According to HSE12s, a neutral missing Al atom (VAl) in La2Au2Al (P4/mbm) (cell size N_atoms = 30) has an electronic density of states near the Fermi level (within about 0.4 eV) of 0.609 states/eV per atom.
According to DD-r2SCANH, a neutral Se-on-Sn antisite in SnGeSe4 (Pc) (36-atom cell) has a computed largest E_g near the Fermi energy of 2.204 eV and a computed highest occupied to lowest unoccupied eigenvalue gap of 2.204 eV.
At the HSE level, Al substituting for Pt (next to 3 Pt and 3 Te) in Pt2Te3 (C2/m) (1 in 12) shows an electronic density of states near the Fermi level (within about 0.4 eV) of 0.268 states/eV per atom.
At the r²SCAN level, BaZn2InSn (P4/nmm) shows a formation energy of -0.5 eV/atom.
According to SG4, the (110) surface of V2WFe (Fm-3m) (8.3 Å film) (remark: doubtful) has an electronic density of states near the Fermi level (within about 0.2 eV) of 0.937 states/eV per atom.
According to HSE, the (010) surface of Hg5SeTe4 (Cm) (6.8 Å film) has an electron affinity of 4.0 eV.
According to mBEEF, AgAuAl2O4 (P-6m2) has an electron effective mass of 0.54 m₀.
At the HSE03+SOC level, the (11-20) surface of GaAl3PSb3 (R3m) (8.5 Å film) (remark: doubtful: this k-mesh is coarse for a metal) shows an electron affinity of 4.0 eV.
At the HSE level, FeBi2SnO6 (P21/c) shows a maximum atom-resolved spin moment of 3.585 μB.
At the HSE12s level, RuNi8 (I4/mmm) shows a computed band gap of 0.0 eV.
According to PET-MAD-S 1.6 (machine-learned potential), LiLuTe2 (P-3m1) has an average volume per atom of 27 Å³ per atom.
At the HSE level, Nb3Mo2 (I4/mmm) shows an electronic density of states near the Fermi level (within about 0.4 eV) of 0.711 states/eV per atom.
According to GGA-PBEsol, Ga replacing As (GaAs) (8-fold site) in NbAs2 (C2/m) (1-in-24 replacement) has an energy of substitution of 1.5 eV.
According to r2SCAN-L, a neutral Ag vacancy in Ta2AgAl3 (P63/mmc) (36-atom cell, from the pure elements) (remark: doubtful: it includes the strain energy of another functional's geometry) has an E_f of 0.4 eV.
According to GGA-PBEsol, CsKTeSe (P3m1) has a bulk elastic modulus of 14 GPa.
According to GGA-PBEsol, Sr2Ag6In (P-3m1) has a formation energy of -0.2 eV/atom.
At the SCAN level, Fe5Al8 (I-43m) shows an electronic density of states near the Fermi level (within about 0.4 eV) of 0.347 states/eV per atom, a spin polarization ratio near the Fermi energy of -32.41 % and a maximum atom-resolved spin moment of 2.131 μB.
According to r²SCAN, the Ba2Sn3O8 (110) surface (C2/m) (5.7 Å slab) has a VBM depth below vacuum of 5.0 eV.
According to GGA-PBEsol, a thin (101)-oriented layer of PtTe (ca. 14 Å thick, outermost tellurium exchanged for sulfur) has a VBM depth below vacuum of 5.3 eV.
According to r²SCAN, a neutral Na vacancy (site 2 of 2) in NaAuGe (Imm2) (24-atom cell, from the pure elements) has an E_f of 1.8 eV.
At the HSE level, Cd4ZnSeTe4 (I-4m2) shows an average volume per atom of 33 Å³ per atom.
According to r2SCAN+D3(BJ), a neutral Cu antisite on the In site (CuIn) (site 1 of 3) in Pd6CuIn5 (C2/m) (cell size N_atoms = 24) has an electronic density of states near the Fermi level (within about 0.4 eV) of 0.363 states/eV per atom.
At the LDA level, a thin (100)-oriented layer of FePd2Cu (approximately 8 Å in thickness, {110}-oriented with respect to the parent tetragonal axes) shows a net magnetization of 1.0 μB per atom.
At the HSE level, Pb substituting for Co in AuCoS2 (P63/mmc) (1 in 8) shows an energy of substitution of 3.5 eV.
At the r2SCAN+SOC level, a neutral Te vacancy (next to 2 Cd and 2 Hg) in Cd3HgTe4 (Pmm2) (32-atom cell, from the pure elements) (remark: doubtful: it includes the strain energy of another functional's geometry) shows an E_f of 2.1 eV.
At the r²SCAN level, ordered Ba0.5Sr1.5Zn (C2/m) shows an average volume per atom of 43 Å³ per atom.
At the r²SCAN level, a neutral missing Zn atom (VZn) (site 1 of 2) in MgIr4Zn2Ga (P4/mmm) (32-atom supercell, referenced to the pure elements) shows an E_f of 2.9 eV.
At the GGA-PBEsol level, Zr8Cu (I4/mmm) shows a formation energy of 0.0 eV/atom.
According to LDA, the (10-10) surface of wurtzite CdTe (P63mc) (4.0 Å film) has a computed band gap of 1.8 eV. As measured, CdTe (P63mc) has a band gap of 1.47 eV (film, UV-Vis absorption).
At the PBEsol+DMFT level, Heusler Co2MnGa shows a maximum long-time d-shell magnetic moment in the paramagnetic phase of 3.293 μB and a highest instantaneous on-site magnetic moment of the d electrons of 3.505 μB.
At the r²SCAN level, a neutral native Te interstitial (Te_i) in WMoS2Te2 (P-3m1) (48-atom supercell, referenced to the pure elements) (remark: doubtful: it includes the strain energy of another functional's geometry) shows an E_f of 2.9 eV.
At the GGA-PBEsol level, FeRu2Co5Ni2 (Cm) shows a formation energy of 0.1 eV/atom.